DFT results

HSE06 run on cubic cadmium rhodium oxide CdRh2O4 [No. 227], using the ZnRh2O4 cell parameters finished: calculated band gap Eg = 2.95 eV
HSE06@PBE run on theta-Al2O3 [C2/m] finished: calculated band gap Eg = 6.49 eV; vs measured: band gap 7.4 eV (θ)
HSE06 run on MnTe [Cmc21] finished: calculated band gap Eg = 2.78 eV; vs measured: MnTe (P63/mmc): band gap 1.3 eV (roughly, an indirect gap, at liquid-helium temperature, on a bulk sample)
r2SCAN run on WC-type NbN [P-6m2], -0.8% biaxial strain in the (0001) plane finished: calculated band gap Eg = 0.00 eV; vs measured: unstrained NbN (phase not stated): band gap 0 eV (a metal, no gap)
rev-vdW-DF2 run on orthorhombic InPS3 [No. 71] finished: calculated band gap Eg = 1.47 eV
HSE06@PBE run on monoclinic Sn2BiSb3Te8 [No. 8], +1.5% equibiaxial strain in (100) (remark: doubtful: the step to a band edge, which was taken from another method's bands, may not hold here) finished: calculated band gap Eg = 0.23 eV
LDA run on PI3 [P63] finished: calculated band gap Eg = 1.55 eV
optB88-vdW run on monoclinic GeSi2 [No. 8], ε_[010] = +1.6%, uniaxial finished: calculated band gap Eg = 0.43 eV
HSE06@PBE run on trigonal calcium magnesium arsenide CaMg2As2 [No. 164], (0001) biaxial strain, ε∥ = +1.6%, ε⊥ = 0 finished: calculated band gap Eg = 1.86 eV
WC run on HfSnO4 [Cmmm] finished: calculated band gap Eg = 2.31 eV
r2SCAN run on triclinic ordered Sb2Se0.5Te2.5 [No. 1], -0.5% equibiaxial strain in (010) finished: calculated band gap Eg = 0.24 eV
GLLB-SC run on rhombohedral BaTiO3 [R3m], +4.5% biaxial strain in the (0001) plane, other dimensions held finished: calculated band gap Eg = 4.72 eV; vs measured: unstrained BaTiO3 (tetragonal perovskite): band gap 3.2 eV (approximate value)
AM05 run on rhombohedral mercury antimonide Hg4Sb [No. 166], pressure: 4.5 GPa finished: calculated band gap Eg = 0.00 eV
PBE run on tetragonal ordered Zr0.5Ti0.5O2 [No. 119], ε_[001] = -3%, uniaxial finished: calculated band gap Eg = 2.09 eV; vs measured: unstrained Zr0.5Ti0.5O2 (alloy, Pbcn): band gap 3.65 eV (diffuse reflectance at room temperature)
PBEsol run on SnSiO4 [F-43m] finished: calculated band gap Eg = 2.75 eV
PBEsol run on rhombohedral gallium iron oxide GaFeO3 [No. 148], -4.5% [1-100] uniaxial strain, lateral dimensions fixed (remark: doubtful) finished: calculated band gap Eg = 0.51 eV; vs measured: unstrained GaFeO3 (Pna21): band gap 2.7 eV (approximate value, photocatalyst sample)
r2SCAN run on Pd2GeSi [P4mm], +0.75% shear strain between [110] and [001] finished: calculated band gap Eg = 0.00 eV
WC run on cubic RbPbBr3 [No. 221] finished: calculated band gap Eg = 1.66 eV
LDA run on monoclinic yttrium scandium indium nitride YScInN3 [No. 8], shear strain of +3% between the [001] and [010] directions finished: calculated band gap Eg = 0.84 eV
optB86b-vdW run on PdSe2 [Pa-3], +0.75% biaxial strain in the (110) plane finished: calculated band gap Eg = 0.00 eV; vs measured: unstrained PdSe2 (Pbca): band gap 0.4 eV (thermal gap)
optB86b-vdW run on cinnabar CdTe [P3121] (remark: doubtful: the gap is so narrow that the bands may be crossed or inverted) finished: calculated band gap Eg = 0.14 eV; vs measured: CdTe (sphalerite, F-43m): band gap 1.5 eV (at Γ)
HSE06@PBE run on monoclinic W2Mo2S3Te5 [No. 6] finished: calculated band gap Eg = 1.15 eV
HSE06@PBE run on SnGeO2 [P4/nmm] finished: calculated band gap Eg = 1.49 eV
PBE0 run on orthorhombic ordered Hf0.5Ti0.5O2 [No. 47], ε_[010] = +0.75%, uniaxial finished: calculated band gap Eg = 4.14 eV; vs measured: Hf0.5Ti0.5O2 (orthorhombic, Pbcn): optical gap 3.42 eV (nanostructure, nanocrystalline sputtered film, allowed indirect transition, optical transmission)